DFT results

Formula	Space group	Case	Theory	Remark	Calculated energy gap [eV]	lab value
ordered In$_{0.5}$Ga$_{0.5}$N	R3m, No. 160	+3.6% uniaxial strain along [0001]	LDA	doubtful: so small a gap may close between the k-points	0.0	In0.5Ga0.5N (alloy, wurtzite, P63mc): band gap = 1.75 eV (film, 295 K, optical absorption)
Ga$_{2}$AlN$_{3}$	P$\bar{3}$m1, No. 164	on the lattice of Sc2AlN3	PBEsol	-	0.8	Ga2AlN3 (alloy, P63mc): band gap = 4.09 eV (film, photoluminescence peak)
RuCoSi$_{2}$	P4/mmm, No. 123	on the lattice of RuCoAl2	PBEsol	-	0.0	-
TiTaNbAl$_{5}$	P4/mmm, No. 123	-	LDA	-	0.0	-